Simulation summary

[DFT-PBE] KMgBi (space group P4/nmm): lattice constant a = 4.933 Å, lattice constant c = 8.477 Å, density = 4.385 g/cm³, mean distance to the nearest neighbour = 3.243 Å, shortest distance from Bi to its first shell of neighbours = 3.020 Å, longest distance from Bi to its first shell of neighbours = 3.020 Å; vs experiment: a = 4.881, c = 8.377 Å (295 K, powder X-ray diffraction)
[WC] LuAuSn (space group F4̄3m, No. 216): density of states within about 0.2 eV of the Fermi level = 0.080 states/eV per atom
[GFN1-xTB (tight binding)] HfTi₄C₂N₃ (space group Imm2, No. 44): volume = 10 Å³/atom
[DFT-PBEsol] HfVRe (space group Imma, No. 74), uniaxial strain ∥ [100]: +2%: density of states within about 0.2 eV of the Fermi level = 0.515 states/eV per atom, energy relative to the unstrained cell = 4.085 meV/atom, uniaxial stress, positive in tension = 4.179 GPa
[GLLB-SC] MoWO₆ (space group P4mm, No. 99), uniaxial strain ∥ [110]: -3.6% (remark: doubtful: the cells may differ in a second way, such as a distortion that only some of them made, so their differences needn't come from the stated change): mean electron effective mass = 0.39 m_e
[DFT-PBE] Hg2ZnTe3 (space group Imm2), -1.5% uniaxial strain along [100]: volume = 34 Å³/atom
[PET-OMat-S (machine-learned potential)] Ge7SSe3Te3 (space group Cm) (remark: without LO-TO splitting): highest zone-center phonon frequency = 240 cm-1
[DFT-PBEsol] Ba4Zr3SnO12 (space group P4/mmm), -1% biaxial strain in the (001) plane: lowest optical phonon at the zone centre (negative if imaginary) = 61.47 cm⁻¹
[GW (G₀W₀@PBE)] Pb2AlTaO6 (space group P4/mmm): computed band gap = 2.8 eV
[r2SCAN+rVV10] Na2TaNbO6 (space group R-3), -3% uniaxial strain along [0001], other dimensions held (remark: doubtful): hole mass (harmonic mean over directions) = 3.746 m_e
[PET-OMat-S (machine-learned potential)] PtNiGeSi (space group Pmc2₁, No. 26), biaxial ε∥ = -0.5%, (001) plane: energy relative to the unstrained cell = 0.360 meV/atom, mean in-plane stress, positive in tension = -0.820 GPa
[LAK] TiTaO₄ (space group Pmn2₁, No. 31): net magnetic moment = 0.1 μB/atom